Computed values

Cu3Li [Pm-3m, cubic] / LAK / average volume per atom 12.3 Å3/atom
SrMgCu [P4/nmm] / HSE06 (remark: without LO-TO splitting) / highest optical phonon frequency at Γ 234 cm⁻¹
IrZr2 [I4/mcm, tetragonal], +1.5% shear strain between [100] and [001] / r²SCAN+SOC / calculated E_g 0.00 eV; vs experimental value: unstrained IrZr2 (I4/mcm): band gap 0 eV (a metal, no gap)
ZrGeO4 [Cmmm], +1.5% biaxial strain in the (001) plane, other dimensions held / HSE06 / calculated E_g 3.02 eV
AsGa3InPSb2 [Pm, monoclinic] / r2SCAN / effective mass of electrons 0.04 m₀
Ag3Bi6Ni2Pt [R-3, rhombohedral], -0.5% biaxial strain in the (0001) plane / PBEsol+DMFT / calculated E_g 0.00 eV
Al3CuPd2 [P-3m1, trigonal] / EAM (force field) / average volume per atom 15.5 Å3/atom
AuMnPtRh [Pmmm, orthorhombic] / PBEsol / average volume per atom 14.6 Å3/atom
Au2CuSbSe4 [I-42m, tetragonal], at 1.5 GPa / PBEsol (remark: without LO-TO splitting) / highest optical phonon frequency at Γ 210 cm⁻¹
PtAg5 [Cmmm] / PBEsol / N(E) within ~0.2 eV of E_F 0.274 states/eV per atom / shear modulus (VRH average) 43.38 GPa / E_VRH 118.0 GPa / Voigt-Reuss-Hill Poisson ratio ν_VRH 0.360 / v_L (polycrystal) 3.990 km s⁻¹ / polycrystalline transverse sound velocity 1.864 km s⁻¹
Ag8In [I4/mmm, tetragonal] / PET-OMat-S (machine-learned potential) / bulk modulus 86 GPa
Cd3Se2Sn2Te3 [R3m, rhombohedral], on the lattice of Pb3Sn2Se2Te3 / HSE06 / calculated E_g 0.00 eV
Br6KSr2Tl [R3, rhombohedral] / PBEsol / lowest zone-center optical phonon frequency (negative if imaginary) 35.51 cm⁻¹ / mean clamped-ion dielectric constant 3.142 / direction-averaged n(0) 1.772 / Δn (n_e − n_o) -0.025
F2Ni2OSe2Sr2 [I4/mmm, tetragonal], at 12 GPa / r2SCAN / lattice constant a 3.934 Å / c lattice constant 16.45 Å / ρ_calc 6.581 g/cm^3 / mean NN distance 2.280 Å / average Ni-site bond length (2 nearest neighbors) 1.967 Å
Au3Mg4Nb2Pd3 [I4/mmm, tetragonal] / HSE06 / enthalpy of formation -0.52 eV/atom
AlC2Nb5 [P-6m2, hexagonal] / HSE12s / calculated E_g 0.00 eV